Calculated properties

PBEsol run on AlZrSc in I4mm finished: heat of formation = -0.31 eV atom⁻¹
PBEsol run on Rb2InBiBr4Cl2 in P1 finished: bulk modulus B = 15 GPa
r²SCAN run on zirconium germanate in I41/a finished: heat of formation = -2.85 eV atom⁻¹
rVV10 run on GeCl3 in R-3, on the lattice of SiCl3 finished: calculated E_gap = 2.94 eV
PBEsol run on Cu3PdHg2 in P-3m1 finished: V/N = 14.7 Å³/atom
revPBE0 run on Ga2AlNP2 in I-4m2, -3% uniaxial strain along [001] finished: calculated minimum direct energy gap = 2.503 eV
r²SCAN run on Mg3SSe2 in Immm, -1% biaxial strain in the (001) plane (remark: without LO-TO splitting) finished: highest-frequency Γ mode without LO–TO splitting = 263 cm^-1
CHGNet 0.3.0 (machine-learned potential) run on Ba6InGaO10 in I-42m finished: V/N = 18.7 Å³/atom
LDA run on Al3Pt4W in P4/mmm finished: electronic density of states near the Fermi level (within about 0.2 eV) = 0.551 states/eV per atom
PBEsol run on Zr4CN3 in P2/m finished: frequency of the lowest Γ-point optical mode (negative values denote imaginary frequencies) = 172.4 cm^-1, electron-phonon interaction constant lambda = 0.409, electron mean free path at 300 K = 7.835 nm
MACE-MPA-0 (machine-learned potential) run on SnSiO4 in P2221 finished: V/N = 18.7 Å³/atom
PBEsol on HSE06 bands+SOC run on wurtzite cadmium sulfide in P63mc, +3% uniaxial strain along [0001] finished: isotropically averaged electron mobility μ_e at 300 K = 391.8 cm²/(V s), electron mobility along the stress direction at 300 K = 413.4 cm²/(V s), μ_n (⊥ stress, avg., 300 K) = 381.0 cm²/(V s), directionally averaged hole mobility at 300 K = 24.13 cm²/(V s), 300 K mobility of holes in the loading direction = 17.96 cm²/(V s), μ_p (⊥ stress, avg., 300 K) = 27.22 cm²/(V s) [lab value: CdS (P63mc): electron mobility = 350 cm²/(V s) (300 K, undoped); unstrained CdS (wurtzite, P63mc): hole mobility = 50 cm²/(V s) (300 K)]
PET-OMat-S (machine-learned potential) run on Au2Ag2CsRbP2 in C2 finished: Hill-averaged shear modulus G_H = 4.43 GPa, VRH Young's modulus = 12.62 GPa, largest normal-mode wavenumber at the simulation cell's Brillouin-zone center = 410.4 cm^-1, excess enthalpy over a mechanical mixture of I-4m2 RbCsAu4P2 and I-4m2 RbCsAg4P2 = -4.497 meV atom⁻¹, ν_VRH = 0.425, polycrystalline P-wave velocity = 2.492 km/s
HSE06 run on NiIr3 in R-3m finished: magnetization M = 0.26 μ_B/atom
Stillinger-Weber (force field) run on Cd5S2SeTe2 in I-4m2 (remark: without LO-TO splitting) finished: highest-frequency Γ mode without LO–TO splitting = 363 cm^-1
PBEsol run on HgMg3S2Se2 in Pmm2 finished: elastic-constant Debye temperature T_D = 224.5 K
HSE06+D3(BJ) run on 1T-platinum diselenide in P-3m1, +0.5% uniaxial strain along [11-20] (remark: doubtful: it relaxed to a cell whose proportions differ from the given one's by over 8%) finished: calculated E_gap = 0.00 eV [lab value: PtSe2 (1T, P-3m1): band gap = 0.62 eV (film, bilayer, scanning tunneling spectroscopy)]
r²SCAN run on AlNiPdHf in F-43m finished: unit-cell parameter a = 6.231 Å, crystallographic density D_x = 10.18 g cm⁻³, average nearest-neighbor distance = 2.698 Å
PBEsol run on TiCu4Te4 in I-42m finished: CBM effective mass = 0.80 m_0
r²SCAN run on Hg2Cd2S3Se in P3m1 (remark: without LO-TO splitting) finished: highest-frequency Γ mode without LO–TO splitting = 285 cm^-1
r2SCAN-L run on Bi2Te3-type indium(III) telluride, -2.4% uniaxial strain along [0001] finished: electronic density of states near the Fermi level (within about 0.2 eV) = 0.236 states/eV per atom
HSE06 run on AgBS2 in I-42d finished: calculated E_gap = 3.02 eV
PET-MAD-S 1.6 (machine-learned potential) run on SnCdAg2SeSTe2 in Cm finished: frequency of the lowest Γ-point optical mode (negative values denote imaginary frequencies) = 30.13 cm^-1
ωB97X run on InGa2N3 in P3m1 finished: calculated minimum direct energy gap = 6.275 eV
PET-OMat-S (machine-learned potential) run on LaAu2ZnAl in I-4m2 finished: Hill-averaged shear modulus G_H = 16.05 GPa, VRH Young's modulus = 45.35 GPa, single-crystal elastic constant C11 = 97.25 GPa, single-crystal elastic constant C12 = 81.78 GPa, single-crystal elastic constant C13 = 78.31 GPa, single-crystal elastic constant C33 = 107.2 GPa
HSE06 run on lanthanum lutetium oxide in Pnma, -1% biaxial strain in the (001) plane finished: calculated E_gap = 6.26 eV [lab value: LaLuO3 (Pnma): optical gap = 5.6 eV (at an unstated temperature, on a single crystal)]
r²SCAN run on InCdRbF6 in P312 finished: static dielectric constant ε_0 = 5.1
HSE06 run on In6Zr3HfMg2 in I4mm, at 3 GPa finished: V/N = 21.3 Å³/atom
r²SCAN run on TiO2-II in Pbcn, -1.5% biaxial strain in the (001) plane finished: V/N = 10.0 Å³/atom [lab value: unstrained TiO2 (P42/mnm): volume = 10.40 Å³/atom (diffraction)]
MGGAC run on Al2RuHf in F-43m finished: calculated minimum direct energy gap = 0.465 eV
r²SCAN run on Ti3NiPd2Ge3 in Amm2, +3% uniaxial strain along [100] finished: V/N = 15.1 Å³/atom
PBEsol run on AlGa2N3 in C2221 finished: heat of formation = -0.87 eV atom⁻¹